PET-OMat-S (machine-learned potential) run on Sm2NiSnO6 in P4/mmm finished: volume = 12.7 Å³/atom
r²SCAN+rVV10 run on TiNiAl6 in C2 finished: volume = 14.7 Å³/atom
rev-vdW-DF2 run on Sb2O3 in Pmmn finished: volume = 17.0 Å³/atom; vs expt.: Sb2O3 (Fd-3m): volume = 17.10 Å³/atom (diffraction)
DFT (r2SCAN) run on LaCoGa5 in P4/mmm finished: volume = 18.4 Å³/atom